Calculated properties

DFT (LDA) run on FeSbAs [Pmn21], +1% biaxial strain in the (001) plane finished: strain energy per atom = 3.331 meV per atom, average in-plane stress (σ_xx + σ_yy)/2 (tensile > 0) = 3.144 GPa
PET-OMat-S (machine-learned potential) run on Pd2Si [Fm-3m], +0.5% biaxial strain in the (001) plane (remark: without LO-TO splitting) finished: highest-frequency Γ mode without LO–TO splitting = 306 1/cm
DFT-PBE run on rhombohedral SrMgS2 (strontium magnesium sulfide) [R-3m], +2% [11-20] uniaxial strain finished: strain energy per atom = 1.971 meV per atom, uniaxial stress (tension positive) = 1.436 GPa
DFT-r2SCAN run on hexagonal HfLa2N2Te2 [P-6m2] finished: mean density of states in a window of roughly ±0.2 eV centred on E_F = 0.345 states/eV per atom
DFT-r2SCAN run on hexagonal SiPb [P6_3/mmc] (remark: doubtful) finished: average band velocity magnitude at E_F = 9.184 10⁵ m/s
DFT-PBEsol run on cubic W3GaN (tungsten gallium nitride) [Pm-3m] finished: ρ = 15.53 g cm⁻³, mean nearest-neighbor separation = 2.209 angstrom, lattice constant a = 4.081 angstrom, mean distance between the tungsten site and the 2 closest atoms = 2.040 angstrom
DFT-PBEsol run on pyrite PdSe2, -0.8% [110] uniaxial strain finished: ρ = 7.554 g cm⁻³, mean nearest-neighbor separation = 2.492 angstrom, shortest center-to-vertex distance in the Pd coordination polyhedron = 2.559 angstrom, largest Pd–ligand distance in the first coordination shell = 2.577 angstrom, average Poisson strain = 0.308 %; vs experiment: unstrained PdSe2 (distorted pyrite-type orthorhombic, Pbca): density 6.77 g/cm³
PW91 run on Zr3WRu2Si3 [Amm2], +3% biaxial strain in the (001) plane, other dimensions held finished: mean density of states in a window of roughly ±0.2 eV centred on E_F = 0.432 states/eV per atom
PBE+U run on orthorhombic Sr2Mn2O5 (strontium manganese oxide) [Pbam] finished: maximum site-projected spin moment = 3.840 μB; vs experiment: ordered moment 3.44 μB (for Mn, at 20 K, by neutron diffraction, on a powder)
GFN1-xTB (tight binding) run on orthorhombic PtNi3Si4 (platinum nickel silicide) [Cmc2_1], +0.8% [010] uniaxial strain (remark: doubtful: it relaxed to a cell whose proportions differ from the given one's by over 8%) finished: strain energy per atom = 0.285 meV per atom, uniaxial stress (tension positive) = 0.505 GPa
HSE06@PBE run on AuGaGeSe4 [I-4], +2.25% shear strain between [001] and [100] finished: calculated bandgap energy = 1.23 eV
DFT-PBEsol run on monoclinic NbInO2Te2 [P2_1], +1% [001] uniaxial strain finished: lattice constant a = 6.409 angstrom, unit-cell parameter b = 6.074 angstrom, cell length c = 6.485 angstrom, ρ = 6.625 g cm⁻³, mean nearest-neighbor separation = 2.269 angstrom, shortest center-to-vertex distance in the O coordination polyhedron = 1.825 angstrom
DFT-PBE run on monoclinic TaTiGeSi3 [C2] finished: shortest center-to-vertex distance in the Si coordination polyhedron = 2.544 angstrom, largest Si–ligand distance in the first coordination shell = 3.293 angstrom
DFT-r2SCAN run on monoclinic Al2GaPAs2 [Cm] (remark: doubtful) finished: electron effective mass m* = 0.33 m0
DFT-PBE run on monoclinic Bi5SbAs6 [Cm], same cell size and shape as Sn5SbAs6 finished: mean nearest-neighbor separation = 2.760 angstrom, mean distance between the bismuth site and the 5 closest atoms = 2.987 angstrom
DFT (LDA) run on tetragonal Ba2MnHgS4 (barium manganese mercury sulfide) [P4/mmm], non-spin-polarized finished: mean density of states in a window of roughly ±0.4 eV centred on E_F = 0.721 states/eV per atom
DFT-PBEsol run on InGa2AlO6 [R3], -1.5% uniaxial strain along [0001] finished: average Poisson strain = 0.333 %
DFT-PBEsol run on NiSi [Pmmn] finished: mean density of states in a window of roughly ±0.2 eV centred on E_F = 0.277 states/eV per atom, average band velocity magnitude at E_F = 5.838 10⁵ m/s
PET-MAD-S 1.6 (machine-learned potential) run on Al5C3N [P63/mmc], +1% uniaxial strain along [0001] finished: strain energy per atom = 0.988 meV per atom, uniaxial stress (tension positive) = 2.873 GPa
DFT-PBEsol run on Mg3PAs [Pmm2] (remark: without LO-TO splitting) finished: highest-frequency Γ mode without LO–TO splitting = 364 1/cm
DFT-r2SCAN run on monoclinic TaTi3Si3Ge [Pm] finished: calculated bandgap energy = 0.00 eV
Stillinger-Weber (force field) run on Zn2SeTe [P3m1] finished: mean atomic volume = 25.6 A^3/atom
DFT-PBE run on trigonal ordered Cs0.5Na0.5I [P-3m1] finished: static k value = 7.5
DFT (LDA) run on rhombohedral Co-Ni-Al compound CoNi3Al4 [R3] (remark: doubtful: it includes the strain energy of another functional's geometry) finished: enthalpy of formation = -0.61 eV per atom
DFT-HSE06 run on MoTe2 (molybdenum telluride), 2D form finished: VBM depth below vacuum = 5.22 eV
PBE+U run on CoAu2O4 [Pnma] finished: magnetic moment per atom = 0.43 Bohr magnetons per atom
DFT-PBEsol run on D03 AlFe3, pressurized to 5 GPa finished: lowest zone-centre optic mode frequency (negative when imaginary) = 226.9 1/cm
DFT-PBE run on orthorhombic GeAs2S2Te2 [Imm2] finished: mean atomic volume = 25.7 A^3/atom
PET-OMat-S (machine-learned potential) run on rhombohedral PbSiSb2 [R3m] finished: enthalpy of formation = 0.31 eV per atom
DFT-PBEsol run on CaCdB4H16 [Cmm2] (remark: doubtful) finished: m_h* (harmonic average over directions) = 3.190 m0
DFT-PBEsol run on rhombohedral RuCoSi2Ge2 [R-3m] finished: D(E_F) = 0.313 states/eV per atom
LAK run on orthorhombic MnLiO2, +1.5% (010) biaxial strain, out-of-plane dimension fixed finished: magnetic moment per atom = 0.00 Bohr magnetons per atom